First-principles data

With r2SCAN+SOC, we obtain for Ir3Ag (P4/mmm) a theoretical band gap of 0.0 eV.
With SevenNet-l3i5 (machine-learned potential), we obtain for WGeV (No. 107) a volume of 15 Å³/atom.
Calculations on strontium gallium tantalate (No. 87) with DFT-PBEsol yield a volume of 12 Å³/atom. Measurements on it find a volume of 12.27 Å³/atom (298 K, diffraction).
Calculations on HfTaC2 (No. 129) with MACE-MPA-0 (machine-learned potential) yield a bulk modulus of 332 GPa.
Calculations on carbon (No. 227) (biaxial ε∥ = -0.8%, (001) plane) with RPBE yield an energy relative to the unstrained cell of 3.267 meV/atom and a mean in-plane stress, positive in tension of -9.415 GPa.
Calculations on C54 TiSi2 (Fddd) (-1.5% uniaxial strain along [010]) with DFT (LDA) yield a volume of 13 Å³/atom. Experimentally, unstrained TiSi2 (Fddd) has a volume of 14.14 Å³/atom (diffraction).
Calculations on La3Cd2Hg (No. 164) with PET-MAD-S 1.6 (machine-learned potential) yield a transverse speed of sound in a polycrystal of 1.251 km/s and an elastic Debye temperature of 135.5 K.
With HSE06@PBE, we obtain for alane (No. 167) (biaxial ε∥ = -0.75%, (0001) plane) a theoretical smallest direct gap of 3.800 eV. In experiments on unstrained AlH3 (R-3c), the optical gap is 3.72 eV (powder, UV-vis diffuse reflectance absorption edge).
With DFT-PBEsol, we obtain for Ru2Pt (No. 164) an elastic Debye temperature of 456.3 K.
With DFT-PBEsol, we obtain for Ba2LaSbO6 (No. 148) a volume of 16 Å³/atom.
Calculations on InAu2Sb (No. 187) with DFT-PBE yield a density of states within about 0.2 eV of the Fermi level of 0.363 states/eV per atom and a mean Fermi velocity of 9.292 10⁵ m/s.
Calculations on AlB2-type titanium diboride (biaxial ε∥ = -4.5%, (0001) plane) with RPBE yield a density of states within about 0.2 eV of the Fermi level of 0.117 states/eV per atom, a Drude plasma energy (mean over directions) of 3.947 eV, a Drude plasma energy (in the basal plane) of 3.967 eV, a Drude plasma energy (along c) of 3.907 eV, a resistivity times mean free path, ρλ (mean over directions) of 21.70 10⁻¹⁶ Ω m² and a resistivity times mean free path, ρλ (in the basal plane) of 21.21 10⁻¹⁶ Ω m².
Calculations on NbRuRhCu (No. 99) with DFT-PBEsol (remark: without LO-TO splitting) yield a highest zone-center phonon frequency of 238 cm-1.
Calculations on L12 Pt3Sn (Pm-3m) with DFT-r2SCAN (remark: doubtful: it includes the strain energy of another functional's geometry) yield a formation energy of -0.4 eV/atom. As measured, it has a formation enthalpy of -200 kJ/mol, or -0.52 eV per atom (give or take 0.022, at 298 K, by direct calorimetry).
With DFT-PBE, we obtain for ordered Ga0.25Al0.75As (No. 156) a hole mass (harmonic mean over directions) of 0.189 m_e.
Calculations on Heusler ScCu2In (No. 225) with LDA (VWN) yield a density of states within about 0.2 eV of the Fermi level of 0.368 states/eV per atom and a mean Fermi velocity of 5.966 10⁵ m/s.
With DFT-PBEsol, we obtain for YAuSn (No. 186) (at the lattice parameters of YAuGe) a density of states within about 0.2 eV of the Fermi level of 0.156 states/eV per atom, a Drude plasma energy (mean over directions) of 1.923 eV, a Drude plasma energy (in the basal plane) of 2.095 eV, a Drude plasma energy (along c) of 1.522 eV, a resistivity times mean free path, ρλ (mean over directions) of 56.28 10⁻¹⁶ Ω m² and a resistivity times mean free path, ρλ (in the basal plane) of 58.13 10⁻¹⁶ Ω m².
With DFT-r2SCAN, we obtain for TiWCN (No. 123) a theoretical band gap of 0.0 eV.
Calculations on cubic boron phosphide (+1.5% strain along the [111] axis, no transverse cell relaxation) with WC yield an energy relative to the unstrained cell of 3.265 meV/atom and a uniaxial stress, positive in tension of 5.844 GPa.
With WC, we obtain for YPd2In (Fm-3m) a theoretical band gap of 0.0 eV.
With DFT-PBEsol, we obtain for cubic gallium(III) arsenide a lattice constant a of 5.664 Å, a density of 5.286 g/cm³, a mean distance to the nearest neighbour of 2.453 Å, a shortest distance from Ga to its first shell of neighbours of 2.453 Å and a longest distance from Ga to its first shell of neighbours of 2.453 Å. Measurements on GaAs (F-43m) find a = 5.646 Å and a density of 5.32 g/cm³ (cubic, 298 K).
With DFT-PBEsol, we obtain for MgZn2SSe2 (No. 119) a hole mass (harmonic mean over directions) of 0.348 m_e, a shear modulus (Hill average) of 23.10 GPa, a Young's modulus (Hill average) of 61.70 GPa, an elastic constant C11 of 103.1 GPa and an elastic constant C12 of 30.83 GPa.
With DFT-PBEsol, we obtain for La2C (R-3m) a theoretical band gap of 0.0 eV.
With MACE-MPA-0 (machine-learned potential), we obtain for PtAg (No. 166) (at the lattice parameters of PtCu) (remark: without LO-TO splitting) a highest zone-center phonon frequency of 299 cm-1.